First-principles data

Formula	Symmetry	System	Theory	589 nm refractive index with excitonic contributions included	experiment
cubic AlB<sub>3</sub>N<sub>4</sub>	#215	-1% uniaxial strain along [110]	HSE06+BSE	2.195	-
beta-silicon nitride	-	+1.12% shear strain between [0001] and [11-20]	HSE06+BSE	2.145	unstrained Si3N4 (β, P63/m): refractive index = 2.05 (at 589 nm, in the basal plane)
4H-zinc sulfide	-	at 7.5 GPa	G0W0+BSE	2.477	ZnS (cubic) at ambient pressure: refractive index = 2.368 (wavelength not clearly stated)
Al6N5P	P31m	+2.4% biaxial strain in the (0001) plane, other dimensions held	HSE06+BSE	2.463	-
monoclinic Mg<sub>2</sub>BeS<sub>3</sub>	#9	+3% shear strain between [010] and [001]	HSE06+BSE	2.362	-
rhombohedral MgHfN<sub>2</sub>	#166	-	HSE06+BSE	2.920	-
MgGa2SiN4	I-42m	-	G0W0+BSE	2.264	-
tetragonal LiLa<sub>2</sub>CuO<sub>2</sub>Se<sub>2</sub>	#115	-	HSE06+BSE	2.660	-
tetragonal SrCu<sub>2</sub>O<sub>2</sub>	#141	-	HSE06+BSE	2.545	-
orthorhombic barium zincate (BaZnO<sub>2</sub>)	#63	-1.5% biaxial strain in the (001) plane	HSE06+BSE	2.119	-
LaSBr	Pmmn	on the lattice of DySBr	HSE06+BSE	2.447	-
rhombohedral H<sub>4</sub>GeNCl<sub>3</sub>	#146	at 0.5 GPa	G0W0+BSE	1.925	-
monoclinic ordered Sc<sub>0.5</sub>Al<sub>0.5</sub>N	#12	-	HSE06+BSE	2.851	-
MgZn2O3	I-4m2	-2% biaxial strain in the (001) plane	HSE06+BSE	2.066	-
orthorhombic ordered Rb<sub>0.5</sub>Li<sub>0.5</sub>Br	#71	at 6 GPa	HSE06+BSE	1.903	-
B1 calcium oxide	-	-	HSE06+BSE	2.059	refractive index = 1.838 (cubic, at 589 nm, 298 K)
akimotoite (magnesium metasilicate)	-	-	HSE06+BSE	1.821	MgSiO3 (clinoenstatite): refractive index = 1.66 (at 589 nm, single listed index)
rhombohedral ordered BaS<sub>0.5</sub>Se<sub>0.5</sub>	#166	-	HSE06+BSE	2.509	-
ZnWO4	P2/c	-	HSE06+BSE	2.365	refractive index = 2.19 (single crystal, at 633 nm)
cubic ordered Ga<sub>0.25</sub>Al<sub>0.75</sub>N	#215	-1.5% biaxial strain in the (111) plane	HSE06+BSE	2.256	-
trigonal AlSiCN	#156	-0.8% uniaxial strain along [11-20]	HSE06+BSE	2.499	-
tetragonal Rb<sub>2</sub>CaCl<sub>2</sub>I<sub>2</sub>	#139	at 1.5 GPa	HSE06+BSE	1.947	-
orthorhombic yttrium orthoaluminate (YAlO<sub>3</sub>)	#74	-	HSE06+BSE	2.066	YAlO3 (perovskite): refractive index = 1.94 (emission peak 347 nm)
BaSrHf2O6	R3	at 2.5 GPa	HSE06+BSE	2.038	-
YSH	P-6m2	-	HSE06+BSE	3.041	-
cubic ordered Ba<sub>0.25</sub>Sr<sub>0.75</sub>O	#221	+1% biaxial strain in the (001) plane	HSE06+BSE	2.012	-
orthorhombic Ca<sub>4</sub>AlGa<sub>3</sub>O<sub>10</sub>	#42	-	HSE06+BSE	1.889	-
orthorhombic Al<sub>4</sub>GeHfO<sub>10</sub>	#38	-	HSE06+BSE	1.894	-
rhombohedral perovskite lanthanum aluminate	-	-	HSE06+BSE	2.152	refractive index = 2 (at 1240 nm, spectroscopic ellipsometry)
monoclinic lutetium hafnate (Lu<sub>2</sub>Hf<sub>2</sub>O<sub>7</sub>)	#12	-	HSE06+BSE	1.967	-
rhombohedral Ag<sub>3</sub>LuBr<sub>6</sub>	#146	-	HSE06+BSE	2.223	-
orthorhombic Mg<sub>2</sub>ZnO<sub>3</sub>	#71	at 2 GPa	HSE06+BSE	1.954	-